crystal, space group, case, observed, theory, remark, result
RbZn2AsS, No. 119, -, -, GGA-PBE, -, ΔEf -0.51 eV per atom
tungsten(IV) selenide, -, 2D sheet, -, HSE06@PBE, -, calculated band gap 2.04 eV
WCrO4, No. 65, -, -, PBE+U, -, max. atomic spin moment ms 2.990 μB
BC8 elemental tin, -, "ε_[001] = +2%, uniaxial", unstrained Sn (I41/amd): volume = 27.05 Å³/atom (diffraction), GGA-PBEsol, -, cell volume per atom 31.6 Å³/atom
Cd2Zn2PbGeO8, No. 25, [100]–[010] shear strain: +1.5%, -, GGA-PBE, -, ⟨dNN⟩ 2.028 Å; shortest Pb nearest-neighbour distance 2.084 Å; d_max from Pb to its first coordination shell 2.262 Å
GeYInSe4, No. 119, -, -, GGA-PBEsol, -, cell volume per atom 24.6 Å³/atom
Fe5Ni2, C2/m, -, -, GGA-PBEsol, -, density of states N(E) averaged over approximately EF ± 0.2 eV 1.052 states/eV per atom; near-EF spin polarization -18.03 %; max. atomic spin moment ms 2.368 μB
Pt2ZrTiS8, -, "sheet, on the lattice of Hf2ZrTiS8", -, GGA-PBE, -, IP 6.27 eV
KBiCl4, -, "2D sheet, same cell size and shape as AgBiCl4", -, GGA-PBEsol, -, ⟨dNN⟩ 2.732 Å; out-of-plane distance between the outermost atoms 3.292 Å; mean K-site bond distance (CN = 6) 2.966 Å
iron orthotantalate, No. 35, -, -, DFT-LDA, not the ground state; doubtful: it includes the strain energy of another functional's geometry, ΔEf -2.40 eV per atom
AlB5P6, No. 8, "+1.6% [100] uniaxial strain, lateral dimensions fixed", -, GGA-PBE, doubtful, me* 0.34 m_0
Ti3W2VN6, No. 38, -, -, GGA-PBE, -, cell volume per atom 9.6 Å³/atom
vanadium(IV) selenide, -, "2D sheet, ε_biax = +2% in plane", -, GGA-PBE, -, E_vac − E_CBM 5.31 eV
Ca2NbWO6, P4/m, at 8 GPa, -, GGA-PBE, -, density of states N(E) averaged over approximately EF ± 0.2 eV 0.292 states/eV per atom
Al4P2AsSb, R3m, -, -, PET-OMat-S (machine-learned potential), -, compression modulus 66 GPa
BaCaMn2O6, No. 187, same cell size and shape as BaSrMn2O6, -, DFT-LDA, -, magnetic moment 0.58 μB per atom
rock-salt lutetium monosulfide, No. 225, -, -, GGA-PBE, -, compression modulus 107 GPa
Ge5C, No. 189, -, -, GGA-PBE, -, cell volume per atom 19.2 Å³/atom
ScFe2Al10, No. 63, -, -, GGA-PBE, -, ΔEf -0.33 eV per atom
2H-gallium monophosphide, -, -, "GaP (F-43m): highest zone-centre phonon = 366 cm⁻¹ (300 K, infrared reflectivity)", GGA-PBEsol, without LO-TO splitting, highest phonon wavenumber at q = 0 (without LO–TO splitting) 366 cm^-1
AuAg4, No. 166, -, -, PET-OMAD-S (machine-learned potential), -, cell volume per atom 16.7 Å³/atom
TaIrCoAl, No. 99, -, -, r²SCAN, -, cell volume per atom 13.7 Å³/atom
ScGaAl2N4, Pm, -, -, PET-MAD-S 1.6 (machine-learned potential), -, ΔEf -1.41 eV per atom
HfNb4C2N3, No. 166, -, -, PET-MAD-S 1.6 (machine-learned potential), -, C44 161.4 GPa
rock-salt ScS, Fm-3m, -, -, GGA-PBEsol, -, density of states N(E) averaged over approximately EF ± 0.2 eV 0.505 states/eV per atom; Fermi velocity averaged over the Fermi surface 7.530 10⁵ m/s
gallium orthoniobate, No. 65, "(001) in-plane biaxial strain of +1.5%, no out-of-plane cell relaxation", -, WC, -, calculated Eg (direct) 1.524 eV
PbSnF2I2, No. 99, -, -, GLLB-SC, -, me* 0.42 m_0
4H-carborundum, -, (11-20) in-plane biaxial strain of +1.6%, "unstrained SiC (4H, P63mc): a = 3.08 Å (may contain about 1 at% Al, X-ray diffraction), density = 3.21 g/cm³", GGA-PBEsol, -, unit-cell parameter a 3.117 Å; c-axis lattice parameter 10.26 Å; D_calc 3.120 g/cc; ⟨dNN⟩ 1.898 Å; shortest Si nearest-neighbour distance 1.897 Å; d_max from Si to its first coordination shell 1.924 Å
BiAsSeTe2, No. 160, -, -, optB88-vdW, without LO-TO splitting, highest phonon wavenumber at q = 0 (without LO–TO splitting) 184 cm^-1
TiSiC2, No. 186, -, -, GGA-PBE, doubtful, directionally averaged hole effective mass (harmonic mean) 1.598 m_0
HfVO4, P21212, -, -, GGA-PBEsol, -, magnetic moment 0.17 μB per atom
ordered Sc0.25Ga0.75N, No. 221, (110) in-plane biaxial strain of +1%, -, SevenNet-l3i5 (machine-learned potential), -, cell volume per atom 10.5 Å³/atom